* CuInW2O8 (space group C2/c, no. 15), -1.2% biaxial strain in the (100) plane: DFT-PBEsol theoretical band gap 0.70 eV
* Ga3AlP3As (space group Cm, no. 8), +2% biaxial strain in the (001) plane: PBE+D3 theoretical band gap 1.12 eV
* hexagonal LaCl3: revPBE theoretical band gap 3.73 eV [experiment: band gap 7.0 eV]
* Sc5GaN6 (space group P2/m), on the lattice of Sc5InN6: HSE03 theoretical band gap 1.18 eV
* PbBrI (space group P3m1, no. 156), -0.8% biaxial strain in the (0001) plane: DFT (LDA) theoretical band gap 2.09 eV
* Co3Ni2Si10 (space group C2/m, no. 12), +4.5% shear strain between [100] and [010]: DFT-PBE theoretical band gap 0.00 eV
* GaAlAs2 (space group P3m1, no. 156), +4.5% biaxial strain in the (0001) plane, other dimensions held: HSE06@PBE theoretical band gap 0.86 eV
* SnSc2Te4, sheet: DFT-HSE06 theoretical band gap 1.00 eV
* Ti2NbN3 (space group C2/m, no. 12), -3% biaxial strain in the (001) plane: DFT-PBEsol theoretical band gap 0.00 eV
* Ba2TiMnO6 (space group Fm-3m, no. 225): PBE+U (remark: not the ground state) theoretical band gap 0.99 eV
* Ti3ZrO8 (space group Pm, no. 6), on the lattice of Ti3GeO8: DFT-r2SCAN theoretical band gap 3.60 eV
* NbTi2MoS8 (space group P-6m2), +1.6% uniaxial strain along [11-20], other dimensions held: optB88-vdW theoretical band gap 0.00 eV
* In2Ga2AlSb5 (space group Imm2, no. 44), +3% biaxial strain in the (001) plane: PBE+D3(BJ) theoretical band gap 0.00 eV
* Mg2SiO4 (space group P-3m1, no. 164): DFT-PBE theoretical band gap 2.96 eV [experiment: Mg2SiO4 (forsterite, Pnma): band gap 8.7 eV (300 K, normal-incidence specular reflectance)]
* TiBiFe2O6 (space group R3, no. 146), +1.5% biaxial strain in the (0001) plane: revTPSS theoretical band gap 0.00 eV
* Ge3Pb3C2 (space group R3m, no. 160): DFT-PBE theoretical band gap 0.00 eV
* tetragonal PbTiO3, on the lattice of BaTiO3: HSEsol theoretical band gap 3.08 eV
* A15 Nb3Ge (space group Pm-3n, no. 223): DFT-r2SCAN theoretical band gap 0.00 eV [experiment: band gap 0 eV (a metal, no gap)]
* Mo2Se3Te (space group P3m1, no. 156), P3m1 order with 24% unlike pairs: DFT-HSE06 theoretical band gap 1.02 eV [experiment: Mo2Se3Te (alloy, P63/mmc): optical gap 1.42 eV (1 layer, photoluminescence peak)]
* CuInSn2P4 (space group I-4, no. 82), +1.2% shear strain between [100] and [001]: DFT-PBEsol (remark: doubtful: the gap is so narrow that the bands may be crossed or inverted) theoretical band gap 0.14 eV
* tetragonal perovskite BaTiO3, +1% uniaxial strain along [001]: DFT-HSE06 theoretical band gap 3.31 eV [experiment: unstrained BaTiO3 (perovskite, P4mm): band gap 3.3 eV (approximate)]
* Te (space group Pmma, no. 51): DFT-HSE06 theoretical band gap 0.00 eV [experiment: Te (helical chains): band gap 0.33 eV]
* MgAlCH (space group P4/mmm, no. 123), -0.75% uniaxial strain along [110]: DFT-PBEsol theoretical band gap 0.00 eV
* KBiHf2O6 (space group Fm-3m, no. 225): r2SCAN+rVV10 theoretical band gap 1.36 eV
* Cu3Sn (space group P-6m2, no. 187), on the lattice of Au3Sn: DFT (LDA) theoretical band gap 0.00 eV [experiment: unstrained Cu3Sn (phase not stated): band gap 0 eV (a metal, no gap)]
* Mo2SSe3, sheet: DFT-PBEsol theoretical band gap 1.59 eV
* SnGeSb4Te8, two-dimensional crystal: rev-vdW-DF2 theoretical band gap 0.53 eV
* GaAs, +3% biaxial strain in the (001) plane: SCAN theoretical band gap 0.20 eV [experiment: unstrained GaAs (cubic, F-43m): band gap 1.42 eV (direct)]
* Pt2Pd2GeSi3 (space group Pm, no. 6), at 20 GPa: SCAN theoretical band gap 0.00 eV
* Al2Ga2P3As (space group Pm, no. 6): DFT-PBEsol theoretical band gap 1.14 eV
* WMoSe2Te2 (space group P21/m, no. 11), +1.6% biaxial strain in the (001) plane: PBE+D3(BJ) theoretical band gap 0.00 eV
* RuRh2CoAl4 (space group P4mm), -2.25% biaxial strain in the (001) plane: DFT-PBEsol theoretical band gap 0.00 eV